Simulation summary

Ga2La2Se (No. 166) was studied in HSE06, where its calculated bandgap equals 0.00 eV.
Within r2SCANh, CuZn2AlSe4 (I-42m) is found to have a calculated bandgap of 2.19 eV.
Within HSE06, LaTeF (P63/mmc) is found to have a calculated bandgap of 1.64 eV.
potassium orthomolybdate (No. 12) was studied in HSE06, where its calculated bandgap equals 6.02 eV.
In the lab, Y2SiO5 (C2/c) shows an optical gap of 6.69 eV (8 K). X2 phase yttrium oxyorthosilicate was studied in r²SCAN, where its calculated bandgap equals 5.46 eV.
As measured, As2S5 (amorphous) has an optical gap of 2.2 eV (optical absorption edge). As2S5 (Pccn) was studied in HSE06, where its calculated bandgap equals 3.11 eV.
Within HSE06, ScInO3 (R-3) is found to have a calculated bandgap of 4.88 eV.
Within HSE06, TlIBr (No. 52) is found to have a calculated bandgap of 1.92 eV.
La4GeSbTe2 (No. 10) was studied in r²SCAN, where its calculated bandgap equals 0.00 eV.
Y4C2F (No. 160) was studied in HSE06, where its calculated bandgap equals 0.00 eV.
Within r²SCAN, Ir3NiNp2 (No. 166) is found to have a calculated bandgap of 0.00 eV.
Within HSE06, RaPb3O4 (P-62c) is found to have a calculated bandgap of 2.94 eV.
Within HSE06, Hg2TlCsS4 (No. 23) is found to have a calculated bandgap of 2.57 eV.
Within HSE06, KPt2S3 (R-3m) is found to have a calculated bandgap of 2.08 eV.
Experiment gives PtO2 (P-3m1) a band gap of 1.8 eV (nanostructure, quoted from Jin et al.). Within HSE06+D3, alpha-platinic oxide (No. 186) is found to have a calculated bandgap of 3.18 eV.
matlockite-type SrBrF (P4/nmm) was studied in G0W0 with spin-orbit coupling, where its calculated bandgap equals 7.84 eV.
dysprosium oxysulfate (No. 15) was studied in r²SCAN (remark: 4f levels left out), where its calculated bandgap equals 6.02 eV.
hexagonal YGaO3 (P63cm) was studied in DD-r2SCANH with spin-orbit coupling, where its calculated bandgap equals 5.88 eV.
As measured, Tl4SiS4 (phase not stated) has a band gap of 2.2 eV. Tl4SiS4 (Cc) was studied in DD-r2SCANH with spin-orbit coupling, where its calculated bandgap equals 2.51 eV.
Y4CuTe3 (R-3m) was studied in HSE06, where its calculated bandgap equals 0.00 eV.
In experiments on ZnAg2SiS4 (Pc), the optical gap is 3.28 eV. Within G0W0 with spin-orbit coupling, ZnAg2SiS4 (No. 7) is found to have a calculated bandgap of 3.09 eV.
BeHCl (Immm) was studied in HSE06, where its calculated bandgap equals 5.92 eV.
CaMg2Bi2 (P-3m1) was studied in HSE06, where its calculated bandgap equals 1.13 eV.
ordered CaTe0.8S0.2 (No. 119) was studied in HSEsol, where its calculated bandgap equals 3.46 eV.
Sm6SbO12 (No. 148) was studied in HSE06 (remark: 4f levels left out), where its calculated bandgap equals 1.64 eV.
In4HgTe3 (No. 13) was studied in HSE06, where its calculated bandgap equals 0.00 eV.
GaGeSe (R-3m) was studied in DD-RSH-CAM with spin-orbit coupling, where its calculated bandgap equals 1.21 eV.
GaMg2AgTe4 (No. 121) was studied in evGW0, where its calculated bandgap equals 2.66 eV.
Within rev-vdW-DF2, Pr2Ga2I (P63/mmc) (remark: 4f levels left out) is found to have a calculated bandgap of 0.00 eV.
Within r2SCAN+U, gallium orthovanadate (No. 63) is found to have a calculated bandgap of 3.59 eV.
Within TASK, Zn2Sr2As3 (No. 12) is found to have a calculated bandgap of 0.77 eV.
Zn2SiTe4 (No. 82) was studied in HSEsol, where its calculated bandgap equals 1.57 eV.